[r²SCAN] magnesium hafnate (R-3) (remark: doubtful): hole effective mass (harmonic mean over directions) = 2.159 m₀
[r2SCAN+SOC] Ga3AlAsSb3 (P3m1), -2% uniaxial strain along [11-20]: mean density of states in a window of roughly ±0.2 eV centred on EF = 0.019 states/eV per atom, strain energy = 3.277 meV per atom, σ_uniaxial (tensile > 0) = -1.936 GPa
[r2SCAN0] Ca₄ZnSe₅ (I-4m2): theoretical Eg = 3.95 eV
[r²SCAN] In2Al2P3Sb (Pmm2), on the lattice of In2Al2P3As: mean nearest-neighbour distance = 2.445 angstrom, mean Sb-site bond distance (CN = 4) = 2.635 angstrom
[HSE] CuHg₂GaTeSe₂S (P1): theoretical Eg = 0.60 eV
[r²SCAN] CsBr (P63/mmc), started as P63/mmc: Voigt–Reuss–Hill shear modulus = 5.05 GPa, polycrystalline Young's modulus (Hill) = 13.27 GPa, total energy with respect to the CsCl structure type = 20.56 meV per atom, isotropic Poisson ratio (VRH) = 0.315, longitudinal wave velocity of the polycrystalline aggregate = 2.264 km/s; vs experimental value: CsBr (CsCl structure, Pm-3m): longitudinal speed of sound 2.464 km/s (polycrystal, derived from elastic constants and density, VRH average); CsBr (Pm-3m): shear modulus 8.8 GPa, Young's modulus 22 GPa, Poisson's ratio 0.263 (298 K, adiabatic, Hill average of single-crystal elastic constants, ultrasonic)
[HSE] BaLaV₂O₅ (P4/mmm) (remark: doubtful: it includes the strain energy of another functional's geometry): E_f = -2.89 eV atom⁻¹
[SCAN] ScNi₄Cd (F-43m): E_f = -0.37 eV atom⁻¹
[GLLB-SC] Ge₃SeTe₂ (P3m1): me* = 0.28 m₀
[GGA-PBEsol] SrNiF₆ (R-3m), -4.5% equibiaxial strain in (11-20), other strain components zero: strain energy = 28.91 meV per atom, mean biaxial stress (tension positive) = -9.848 GPa
[HSE] Fe₅Ir (C2/m): volume = 12.8 Å³/atom
[SevenNet-l3i5 (machine-learned potential)] MnCuP4 (P2/m): Voigt–Reuss–Hill shear modulus = 48.13 GPa, polycrystalline Young's modulus (Hill) = 128.0 GPa, isotropic Poisson ratio (VRH) = 0.330, longitudinal wave velocity of the polycrystalline aggregate = 6.270 km/s, transverse wave speed cT in a polycrystalline solid = 3.162 km/s, θD from the mean sound velocity = 438.6 K
[GGA-PBEsol] SrMgAl₂ (R3m): volume = 26.6 Å³/atom
[r²SCAN] LiHfNO (Pmmn): lowest optical phonon frequency at Γ (imaginary shown as negative) = 95.17 cm^-1, average electronic part of the relative permittivity = 5.567, isotropically averaged refractive index n(λ → ∞) = 2.360
[HSE06+BSE] copper(I) cyanide (P6mm): binding energy E_bind of the lowest momentum-direct exciton = 0.577 eV, spectral position of the lowest-energy bright exciton = 2.772 eV, n_BSE(589 nm) = 2.471; vs experimental value: CuCN (orthorhombic, C2221): refractive index 1.8 (at 589 nm, middle principal value)
[GGA-PBEsol] scheelite-type yttrium orthovanadate (I4₁/a): orientation-averaged phonon thermal conductivity at 300 K = 6.645 W/m·K, κL perpendicular to c at 300 K = 7.037 W/m·K, κL along the c axis at 300 K = 5.861 W/m·K, mean κ_lat of the monoisotopic crystal at T = 300 K = 6.647 W/m·K; vs experimental value: YVO4 (I41/amd): thermal conductivity 9.5 W/(m K) (single crystal, along c, undoped, approximate literature average), thermal conductivity 8.9 W/(m K) (in the basal plane, 295 K, quasi-one-dimensional flash method)
[HISS] TiRh₂Al₃ (P4/mmm), +0.75% equibiaxial strain in (001): volume = 14.1 Å³/atom
[r²SCAN] lithium niobate-type magnesium titanate, +2% equibiaxial strain in (10-10): strain energy = 7.724 meV per atom, mean biaxial stress (tension positive) = 5.876 GPa
[Hartree-Fock] NaSbSe₂ (R-3m), -0.75% equibiaxial strain in (11-20): lowest optical phonon frequency at Γ (imaginary shown as negative) = -151.8 cm^-1
[MACE-MPA-0 (machine-learned potential)] KTlPb2Br6 (R3): volume = 40.2 Å³/atom
[HSE] IrTaO₄ (I4₁md) (remark: without LO-TO splitting): highest Γ-point phonon frequency = 867 cm^-1
[r²SCAN] CoPdP (P4/nmm): E_f = -0.56 eV atom⁻¹
[PET-OMat-S (machine-learned potential)] EuAgSeF (P4/nmm) (remark: without LO-TO splitting): highest Γ-point phonon frequency = 258 cm^-1
[LDA] V6C3N (R3), on the lattice of Ta6C3N: mean density of states in a window of roughly ±0.2 eV centred on EF = 0.894 states/eV per atom
[GFN1-xTB (tight binding)] SiGe (C2/m): volume = 23.1 Å³/atom
[GGA-PBEsol] InGa₅AlAs₇ (R3m): θD from the mean sound velocity = 319.3 K
[r²SCAN] Pb₅Sn₃ (R3m) (remark: without LO-TO splitting): highest Γ-point phonon frequency = 147 cm^-1
[mBEEF] magnesium sulfide (P4₂/mnm): volume = 23.5 Å³/atom; vs experimental value: MgS (Fm-3m): volume 17.61 Å³/atom (diffraction)
[r2SCAN+SOC] Cu₅Mg (R32): mean density of states in a window of roughly ±0.2 eV centred on EF = 0.289 states/eV per atom
[GGA-PBEsol] Ti₃Co₂Cu (P-3m1): elastic tensor component C13 = 132.6 GPa, elastic tensor component C33 = 255.7 GPa, elastic tensor component C44 = 43.20 GPa, largest atomic spin magnetic moment = 0.524 Bohr magnetons, isotropic Poisson ratio (VRH) = 0.374, longitudinal wave velocity of the polycrystalline aggregate = 5.874 km/s
[HSE] K₃InI₄ (I4/mmm), +3% axial strain along [100] at fixed cross-section: theoretical lowest direct bandgap = 2.953 eV
[SevenNet-l3i5 (machine-learned potential)] barium aluminum tantalate (Fm-3m): Voigt–Reuss–Hill shear modulus = 89.89 GPa, polycrystalline Young's modulus (Hill) = 227.9 GPa, elastic tensor component C11 = 239.3 GPa, elastic tensor component C12 = 125.8 GPa, elastic tensor component C44 = 122.4 GPa, isotropic Poisson ratio (VRH) = 0.268